Calculated properties

1. (1 0 0) ordered Ga0.4Al0.6Sb surface [No. 119], 8.7 Å thick: HSE mean nearest-neighbour distance 2.650 Å, film thickness measured between the outermost atomic centers 7.132 Å, shortest interatomic distance d_min 2.632 Å
2. (1 0 1) Cs2PoCl2Br4 surface [No. 139], 6.3 Å thick: r²SCAN CBM depth below vacuum 3.38 eV
3. InNbO3 [No. 148], freestanding sheet, 1-layer slab: DFT-LDA CBM depth below vacuum 3.20 eV
4. (10-10) NiAgCu4 surface [No. 164], 9.0 Å thick: HISS net spin moment 0.15 μB per atom
5. MgY2Ni [No. 123]: r²SCAN ΔEf -0.23 eV/atom
6. AuCu2Zn, (110) film, about 9 Å thick ({101} on the underlying tetragonal axes): HSEsol (remark: doubtful) electronic density of states near the Fermi level (within about 0.2 eV) 0.252 states/eV per atom
7. Y2RuNi [No. 225]: HSE calculated band-gap energy 0.00 eV
8. kagome-staircase Ni3V2O8, Pt incorporated on the vanadium sublattice, substitution level 1/4: HLE16 calculated largest Eg near the Fermi energy 0.364 eV, calculated energy gap between occupied and unoccupied states 0.364 eV [experiment: undoped Ni3V2O8 (Kagome staircase, commensurate antiferromagnetic state, Cmce): band gap = 2.35 eV (single crystal, 1.6 K, optical absorption)]
9. WNiAl [No. 65]: r²SCAN electronic density of states near the Fermi level (within about 0.2 eV) 0.589 states/eV per atom
10. PtInF6 [No. 12], Ge incorporated on the In sublattice, substitution level 1/4: HSE06+D3(BJ) (remark: doubtful: it relaxed to a cell whose proportions differ from the given one's by over 8%) substitutional energy -0.43 eV
11. ordered CdSe0.625Te0.375 [No. 156]: DFT-LDA calculated energy gap between occupied and unoccupied states 0.000 eV
12. (1 1 0) Cd2SPo surface [No. 122], 4.4 Å thick: HSEsol (remark: doubtful: it includes the strain energy of another functional's geometry) surface energy γ 0.24 J/m2
13. UWB4 [No. 65], Sr incorporated on the U sublattice, substitution level 1/4: PBEsol+SOC electronic density of states near the Fermi level (within about 0.4 eV) 0.658 states/eV per atom, largest local spin magnetic moment μ_spin 0.599 μB, maximum absolute m_orb over all atomic sites 0.858 μB
14. Cd5ZnS5Se [No. 8], As incorporated on the S sublattice (site 1 of 5), 6.67% As substitution: r²SCAN calculated largest Eg near the Fermi energy 1.084 eV, calculated energy gap between occupied and unoccupied states 0.000 eV
15. Mg4Rh7As6 [Im-3m], Mn substituting for Mg, 1 in 8: PBEsol+SOC electronic density of states near the Fermi level (within about 0.4 eV) 0.368 states/eV per atom, total spin moment ms of the cell 4.233 μB, largest local spin magnetic moment μ_spin 3.987 μB, maximum absolute m_orb over all atomic sites 0.024 μB
16. Hf13Re2Te10 [P1], close pair: r2SCAN+rVV10 electronic density of states near the Fermi level (within about 0.4 eV) 0.418 states/eV per atom
17. ordered WS1.5Te0.5 [No. 12], freestanding sheet, number of layers: 2: r2SCAN+SOC directional harmonic mean hole mass ⟨1/mh*⟩⁻¹ 0.735 mₑ
18. (1 0 0) ScRh2Si surface [No. 139], 4.1 Å thick: r²SCAN mean nearest-neighbour distance 2.502 Å, film thickness measured between the outermost atomic centers 2.529 Å, shortest interatomic distance d_min 2.487 Å
19. La2Ni [C2/m], (110) surface, 7.0 Å film: GGA-PBEsol electronic density of states near the Fermi level (within about 0.2 eV) 1.373 states/eV per atom
20. (0 0 1) LaZnAl surface [No. 12], 10.9 Å thick: r2SCAN+SOC (remark: doubtful: it includes the strain energy of another functional's geometry) surface energy γ 0.80 J/m2
21. Pd2Ag7 [No. 162]: r²SCAN (remark: doubtful) electronic density of states near the Fermi level (within about 0.2 eV) 0.320 states/eV per atom
22. (0 0 1) Au4Al surface [No. 198], 6.9 Å thick: r²SCAN mean nearest-neighbour distance 2.591 Å, film thickness measured between the outermost atomic centers 5.240 Å, shortest interatomic distance d_min 2.510 Å
23. TiCu2Al [No. 225], Ta incorporated on the Ti sublattice, substitution level 1/8: MACE-MPA-0 (machine-learned potential) substitutional energy 0.97 eV
24. (10-10) Y3Au2Ag3 surface [No. 189], 19.1 Å thick: GGA-PBEsol calculated band-gap energy 0.00 eV